Computed values

* Zr2CN [R-3m]: vdW-DF2 calculated band gap Eg 0.0 eV
* ScN [Fm-3m], on the lattice of InN: PBE calculated band gap Eg 0.2 eV; vs lab value: unstrained ScN (Fm-3m): band gap 0.9 eV
* Au2PbSnO4 [P-3m1]: rSCAN calculated band gap Eg 0.0 eV
* Ca2P [R-3m]: LDA calculated band gap Eg 0.0 eV
* Cu2Ga2SSe3, sheet: PBE+D3(BJ) (remark: doubtful: the gap is so narrow that the bands may be crossed or inverted) calculated band gap Eg 0.0 eV
* ZrGeSi2O8 [Imm2]: HSE06@PBE calculated band gap Eg 4.6 eV
* CSi3O8 [P3m1]: HSE06 calculated band gap Eg 6.9 eV
* CaMg2As2 [P-3m1], +1.6% biaxial strain in the (0001) plane: GW (G0W0@PBE) calculated band gap Eg 1.9 eV
* B20 RhSi: HSE06 calculated band gap Eg 0.0 eV
* PbGe [I-4m2]: AM05 calculated band gap Eg 0.0 eV
* Ge3Si3N8 [C2]: r²SCAN+rVV10 calculated band gap Eg 3.5 eV
* TaNbSi2 [Immm]: PBEsol calculated band gap Eg 0.0 eV
* Sc2Te3, sheet, -1% uniaxial strain along a shortest lattice vector: PBE calculated band gap Eg 0.5 eV
* LuLaTa2O8 [P2]: LDA calculated band gap Eg 3.9 eV
* MnPS3 [C2/m]: LDA calculated band gap Eg 0.8 eV; vs lab value: band gap 2.94 eV (layered MPS3 structure, 5 K, optical)
* V3S2 [R32], on the lattice of Ni3S2: WC calculated band gap Eg 0.0 eV
* NbMoPt6 [P-6m2], +2% uniaxial strain along [0001]: rev-vdW-DF2 calculated band gap Eg 0.0 eV
* GeSiO4 [Cmmm], +3% uniaxial strain along [010]: GW (G0W0@LDA) calculated band gap Eg 5.2 eV
* wurtzite GaBi: revPBE calculated band gap Eg 0.0 eV
* orthorhombic tridymite (SiO2) [C2221]: PBE+D3(BJ) calculated band gap Eg 5.6 eV; vs lab value: SiO2 (amorphous, fused silica): band gap 9.0 eV (298 K)
* Li16TaNbP8O [R3], +1% biaxial strain in the (0001) plane: HSE06@PBE (remark: doubtful: the k-points may have missed a band edge, or a crossing of bands) calculated band gap Eg 2.5 eV
* beta-Sn3N4 [P63/m], +1% biaxial strain in the (0001) plane: PBEsol+D3 calculated band gap Eg 0.0 eV; vs lab value: unstrained Sn3N4 (γ, spinel, Fd-3m): band gap 1.55 eV
* Zr2AlC MAX phase [P63/mmc], at 3 GPa: PBEsol calculated band gap Eg 0.0 eV
* SnGeO4 [P21/c], +1% biaxial strain in the (001) plane: HSE06@PBE calculated band gap Eg 2.7 eV
* SnGeTe2 [R-3m]: PBE calculated band gap Eg 0.2 eV
* SnF4 [I4/mmm], -1.6% biaxial strain in the (001) plane: HSE06@PBE calculated band gap Eg 5.6 eV
* VOF [Pnma]: LDA calculated band gap Eg 0.0 eV
* CdZnW2O8 [P2]: HSE06@PBE calculated band gap Eg 4.7 eV
* K2SnCl6 [Fm-3m], +1.2% uniaxial strain along [110]: GW (G0W0@PBE) calculated band gap Eg 4.7 eV
* ZrGeSiO6 [P2]: HSE06@PBE calculated band gap Eg 6.4 eV
* BN [P63/mmc], +1.2% biaxial strain in the (0001) plane: GW (G0W0@PBEsol) calculated band gap Eg 5.1 eV; vs lab value: unstrained BN (hexagonal, P63/mmc): band gap 6.4 eV (approximate)
* In3PAs2 [P63mc]: HSEsol calculated band gap Eg 0.6 eV; vs lab value: In3PAs2 (alloy, F-43m): band gap 0.7 eV (0 K, transmission edge and photoluminescence)